Computed values

[DFT (r2SCAN)] ordered Ga0.75Al0.25P (P3m1, No. 156): ρ = 3.680 g/cm3, avg. NN distance r_NN = 2.360 Å, unit-cell parameter a = 3.846 Å, c lattice constant = 12.68 Å, average distance from the P site to its 4 nearest neighbors = 2.363 Å
[MACE-MPA-0 (machine-learned potential)] InGaScAlO6 (R3, No. 146), -3% uniaxial strain along [0001]: average volume per atom = 10.7 Å³/atom
[MACE-MPA-0 (machine-learned potential)] Ba2ScBiO6 (P4/mmm, No. 123): incompressibility = 107 GPa
[MACE-MPA-0 (machine-learned potential)] WSnS4 (Imma), -2% biaxial strain in the (001) plane: strain energy per atom = 5.647 meV/atom, mean in-plane normal stress in the tension-positive convention = -2.175 GPa
[PBE+D3(BJ)] ordered H2Mg0.5Zn0.5O2 (C2/m, No. 12), on the lattice of H4MgCdO4: frequency of the lowest Γ-point optical mode (negative values denote imaginary frequencies) = 130.7 cm^-1, mean electronic dielectric constant ε_∞ = 2.983, directionally averaged long-wavelength refractive index = 1.727
[DFT-PBE] ordered Pb4CdS2.5Te2.5 (Cm, No. 8), +1% uniaxial strain along [100]: average volume per atom = 31.4 Å³/atom
[DFT-PBE] D022-TiGa3: average volume per atom = 16.1 Å³/atom [experiment: volume 15.75 Å³/atom (diffraction)]
[DFT-PBE] rock-salt NaF: total (electronic + ionic) dielectric constant = 5.4 [experiment: static permittivity 4.73 (4.2 K)]
[DFT (LDA)] IrPd3 (P-6m2, No. 187), at 6 GPa: average volume per atom = 13.8 Å³/atom
[SevenNet-0 (machine-learned potential)] ordered HgS0.5Te0.5 (R3m, No. 160), +1.5% uniaxial strain along [11-20]: strain energy per atom = 0.437 meV/atom, uniaxial stress (+ tensile, − compressive) = 0.287 GPa
[DFT-PBEsol] chalcopyrite-type ZnGeP2, +1% uniaxial strain along [001]: electron band mass = 0.35 m_0
[PW91] LuScTa2O8 (Cm, No. 8), -1% uniaxial strain along [100] (remark: doubtful): orientationally averaged effective hole mass (harmonic average) = 8.328 m_0
[DFT-PBE] CsCl-type CsBr (Pm-3m): average volume per atom = 42.4 Å³/atom
[MACE-MPA-0 (machine-learned potential)] Pb2GeSi (R3m): C44 = 1.94 GPa, Poisson's ratio (Hill) = 0.421
[PW91] AgAlPt3O8 (R3m, No. 160) (remark: doubtful): orientationally averaged effective hole mass (harmonic average) = 6.155 m_0
[SevenNet-l3i5 (machine-learned potential)] SrCu2As2 (P-3m1, No. 164): average volume per atom = 21.3 Å³/atom
[optB88-vdW] HfTe2 (P-3m1, No. 164), on the lattice of PdTe2 (remark: without LO-TO splitting): highest optical phonon frequency at Γ = 187 cm^-1
[DFT-PBE] ZrSiN2O (Cc), on the lattice of GeSiN2O: orientationally averaged effective hole mass (harmonic average) = 1.150 m_0
[GLLB-SC] dolomite-type Mg0.5Cd0.5CO3, +3.6% shear strain between [1-100] and [0001]: electron band mass = 0.88 m_0
[DFT-PBEsol] NaLaScNbO6 (C2/m, No. 12), +2% uniaxial strain along [100] (remark: doubtful): electron band mass = 0.83 m_0
[HSE06@PBE] ferroelectric LiTaO3 (R3c): calculated band gap = 5.66 eV [experiment: band gap 4.7 eV]
[LDA+U] LiCuAg6O4 (C2) (remark: doubtful: the cell's symmetry or starting geometry may have kept it from a lower structure): orientationally averaged effective hole mass (harmonic average) = 1.937 m_0
[GW (G0W0@PBE)] cuprite Cu2O: calculated smallest direct gap = 1.219 eV [experiment: band gap 2.2 eV (0 K)]
[rev-vdW-DF2] AgInClBr (Amm2, No. 38): formation energy = -0.67 eV atom⁻¹
[rev-vdW-DF2] Hf2ZrS6, sheet, +2% biaxial strain in its plane: orientationally averaged effective hole mass (harmonic average) = 0.264 m_0
[MACE-MPA-0 (machine-learned potential)] Ni4GeSi3 (P21): average volume per atom = 12.5 Å³/atom
[DFT-PBEsol] MnFePt6 (P4/mmm, No. 123), +1.6% biaxial strain in the (100) plane: average volume per atom = 14.6 Å³/atom
[PET-MAD-S 1.6 (machine-learned potential)] CsCl-type MgPd (Pm-3m), +2% uniaxial strain along [001]: average volume per atom = 15.7 Å³/atom [experiment: unstrained MgPd (Pm-3m): volume 15.19 Å³/atom (diffraction)]
[rSCAN] Ag3P (Pmm2, No. 25) (remark: doubtful): Fermi-surface average of v_F = 8.022 10⁵ m/s
[MACE-MPA-0 (machine-learned potential)] Sr4As2O (I4/mmm): average volume per atom = 27.9 Å³/atom
[PET-OMAD-S (machine-learned potential)] Pb2SnTiO6 (R3m), -2% biaxial strain in the (0001) plane: average volume per atom = 12.6 Å³/atom
[HSE06@PBE] LuGaAl2O6 (R3, No. 146): calculated band gap = 5.63 eV